| Crystal | Symmetry | System | Functional | Result | experiment |
|---|---|---|---|---|---|
| Ag1 Ca1 | Cmcm | - | DFT-PBEsol | density 4.765 g/cm³; mean distance to the nearest neighbour 2.985 Å; lattice constant a 3.964 Å; lattice constant b 11.23 Å; lattice constant c 4.630 Å; mean distance from the Ag site to its 2 nearest neighbours 2.842 Å | a = 4.08, b = 11.48, c = 4.65 Å (diffraction, on the paper's own axes) |
| MgSnSe2 | P4mm | - | rev-vdW-DF2 | density 4.573 g/cm³; mean distance to the nearest neighbour 2.686 Å; lattice constant a 5.154 Å; lattice constant c 4.114 Å; mean distance from the Se site to its 4 nearest neighbours 2.770 Å | - |
| magnesite (MgCO3) | R-3c | - | DFT-PBEsol | density 3.016 g/cm³; mean distance to the nearest neighbour 1.454 Å; lattice constant a 4.648 Å; lattice constant c 14.88 Å; mean distance from the Mg site to its 6 nearest neighbours 2.098 Å | density 2960 kg/m³ (298 K), a = 4.633, c = 15.016 Å (magnesite, synthetic) |
| AlN | F-43m | +1% uniaxial strain along [001] | DFT-PBE | density 3.184 g/cm³; mean distance to the nearest neighbour 1.908 Å; shortest distance from Al to its first shell of neighbours 1.908 Å; longest distance from Al to its first shell of neighbours 1.908 Å; mean transverse strain -0.340 % | unstrained AlN (point group 6mm, P63mc): density 3.26 g/cm³ |
| Ba1 O6 Sr1 Zr2 | P4/mmm | - | DFT-PBEsol | density 5.841 g/cm³; lattice constant a 4.152 Å | - |
| Fe1 Ge1 Mn1 | P6₃/mmc | - | DFT-PBEsol | density 8.348 g/cm³; mean distance to the nearest neighbour 2.413 Å; lattice constant a 4.124 Å; lattice constant c 4.955 Å; mean distance from the Mn site to its 11 nearest neighbours 2.564 Å | a = 4.104, c = 5.224 Å (Ni2In type) |
| Hf1 Se1 Te1 | P3m1 | - | PBE+D3(BJ) | density 8.025 g/cm³; mean distance to the nearest neighbour 2.736 Å; lattice constant a 3.797 Å; lattice constant c 6.381 Å; mean distance from the Hf site to its 6 nearest neighbours 2.772 Å | - |
| Mg2SnCdSe4 | P4/mmm | - | DFT-PBEsol | density 5.482 g/cm³; mean distance to the nearest neighbour 2.766 Å; lattice constant a 4.004 Å; lattice constant c 11.25 Å; mean distance from the Se site to its 6 nearest neighbours 2.825 Å | - |
| S1 Se1 Zn2 | Amm2 | - | r²SCAN+rVV10 | density 5.064 g/cm³; mean distance to the nearest neighbour 2.463 Å; lattice constant a 3.568 Å; lattice constant b 3.549 Å; lattice constant c 12.52 Å; mean distance from the Zn site to its 5 nearest neighbours 2.541 Å | - |
| Co1 Hf1 Si2 V1 | I-4m2 | - | DFT-PBEsol | density 8.096 g/cm³; mean distance to the nearest neighbour 2.425 Å; lattice constant a 3.706 Å; lattice constant c 10.29 Å; mean distance from the V site to its 4 nearest neighbours 2.338 Å | - |
| Cd3 Hf1 | I4/mmm | - | DFT (r2SCAN) | density 10.31 g/cm³; mean distance to the nearest neighbour 3.012 Å; lattice constant a 4.463 Å; lattice constant c 16.67 Å; mean distance from the Cd site to its 12 nearest neighbours 3.088 Å | - |
| CsCl-type CoAl | - | - | DFT-PBEsol | density 6.345 g/cm³; mean distance to the nearest neighbour 2.444 Å; lattice constant a 2.823 Å; mean distance from the Co site to its 8 nearest neighbours 2.444 Å | density 6.07 g/cm³ (pycnometric), a = 2.864 Å (β, CsCl type) |
| Mo2Ir | Fm-3m | - | DFT-PBE | density 11.66 g/cm³; mean distance to the nearest neighbour 2.609 Å; lattice constant a 6.026 Å; mean distance from the Ir site to its 8 nearest neighbours 2.609 Å | - |
| Au1 In1 Pt1 Sn1 | F-43m | - | DFT-PBE | density 12.80 g/cm³; mean distance to the nearest neighbour 2.976 Å; lattice constant a 6.872 Å; mean distance from the In site to its 8 nearest neighbours 2.976 Å | - |
| alpha-MgLiN | F-43m | - | DFT-PBE | density 2.391 g/cm³; mean distance to the nearest neighbour 2.169 Å; lattice constant a 5.009 Å; mean distance from the Li site to its 4 nearest neighbours 2.169 Å | a = 4.97 Å (filled zincblende); MgLiN (antifluorite type): density 2.41 g/cm³ |
| Ca1 Hf2 O6 Sr1 | P4/mmm | - | DFT-PBEsol | density 7.104 g/cm³; mean distance to the nearest neighbour 2.203 Å; lattice constant a 4.079 Å; lattice constant c 8.157 Å; mean distance from the Ca site to its 12 nearest neighbours 2.870 Å | - |
| Au3 Sn1 | I4/mmm | - | DFT-PBEsol | density 15.95 g/cm³; mean distance to the nearest neighbour 2.954 Å; lattice constant a 4.234 Å; lattice constant c 8.242 Å; mean distance from the Au site to its 12 nearest neighbours 2.967 Å | - |
| Br2 Mo1 N2 Nb1 | P-6m2 | - | PBE+D3(BJ) | density 6.874 g/cm³; mean distance to the nearest neighbour 2.359 Å; lattice constant a 3.093 Å; lattice constant c 10.98 Å; mean distance from the Nb site to its 6 nearest neighbours 2.617 Å | - |
| Ga4 Ge1 S8 | C2/m | - | PBE+D3(BJ) | density 3.740 g/cm³; mean distance to the nearest neighbour 2.309 Å; lattice constant a 15.60 Å; lattice constant b 3.621 Å; lattice constant c 11.61 Å; β of the conventional cell 124.6 ° | - |
| Pb2SSe | R-3m | - | DFT (r2SCAN) | density 7.782 g/cm³; mean distance to the nearest neighbour 3.019 Å; lattice constant a 4.296 Å; lattice constant c 21.04 Å; mean distance from the Pb site to its 6 nearest neighbours 3.038 Å | - |
| cubic antiperovskite Ca₃SbN | - | - | DFT-PBEsol | density 3.819 g/cm³; mean distance to the nearest neighbour 2.605 Å; lattice constant a 4.811 Å; mean distance from the Sb site to its 12 nearest neighbours 3.402 Å | a = 4.854 Å (powder X-ray diffraction) |
| inverse perovskite Sc₃AlN | - | - | DFT-PBE | density 3.382 g/cm³; mean distance to the nearest neighbour 2.393 Å; lattice constant a 4.420 Å; mean distance from the Al site to its 12 nearest neighbours 3.125 Å | a = 4.4 Å (cubic) |
| Se8 Sn3 Ti1 | Cmmm | at 1 gigapascals | DFT-PBEsol | density 5.888 g/cm³; mean distance to the nearest neighbour 2.661 Å | - |
| Co3Cu4Pt | P3m1 | - | DFT-PBEsol | density 11.12 g/cm³; mean distance to the nearest neighbour 2.482 Å; lattice constant a 2.554 Å; lattice constant c 16.55 Å; mean distance from the Pt site to its 12 nearest neighbours 2.621 Å | - |
| O4 Te2 Ti3 | P-3m1 | - | PBE+D3(BJ) | density 5.614 g/cm³; mean distance to the nearest neighbour 2.262 Å; lattice constant a 3.096 Å; lattice constant c 16.50 Å; mean distance from the O site to its 3 nearest neighbours 2.012 Å | - |
| Fe2CoMnB4 | Pm | - | DFT-PBEsol | density 7.172 g/cm³; mean distance to the nearest neighbour 1.954 Å; lattice constant a 3.960 Å; lattice constant b 2.974 Å; lattice constant c 5.285 Å; β of the conventional cell 90.59 ° | - |
| As1 Li3 | P6/mmm | - | DFT-PBE | density 1.834 g/cm³; mean distance to the nearest neighbour 2.531 Å; lattice constant a 4.516 Å; lattice constant c 4.909 Å; mean distance from the As site to its 8 nearest neighbours 2.569 Å | As1 Li3 (hexagonal, P63/mmc): density 2.42 g/cm³ (calculated density) |
| NbZrTi2Si8 | Amm2 | - | DFT (r2SCAN) | density 4.663 g/cm³; mean distance to the nearest neighbour 2.515 Å; lattice constant a 7.200 Å; lattice constant b 3.567 Å; lattice constant c 13.99 Å; mean distance from the Nb site to its 10 nearest neighbours 2.746 Å | - |
| Hf1 Mo1 N1 | Pm | - | DFT (r2SCAN) | density 11.81 g/cm³; mean distance to the nearest neighbour 2.130 Å; lattice constant a 5.373 Å; lattice constant b 3.075 Å; lattice constant c 9.824 Å; β of the conventional cell 91.08 ° | - |
| Cu1 Li2 Na1 S2 | P-6m2 | - | DFT-PBEsol | density 3.007 g/cm³; mean distance to the nearest neighbour 2.553 Å; lattice constant a 4.191 Å; lattice constant c 5.973 Å; mean distance from the Na site to its 3 nearest neighbours 2.420 Å | - |
| As2 Ga5 P3 | R3m | - | DFT-PBE | density 4.472 g/cm³; mean distance to the nearest neighbour 2.403 Å; lattice constant a 3.960 Å; lattice constant c 48.51 Å; mean distance from the Ga site to its 4 nearest neighbours 2.426 Å | - |
| Ge1 S1 Se1 | P3m1 | - | PBE+D3(BJ) | density 4.878 g/cm³; mean distance to the nearest neighbour 2.490 Å; lattice constant a 3.501 Å; lattice constant c 17.67 Å; mean distance from the Ge site to its 6 nearest neighbours 2.495 Å | Ge1 S1 Se1 (β): density 3.6 g/cm³ (phase obtained by shock compression) |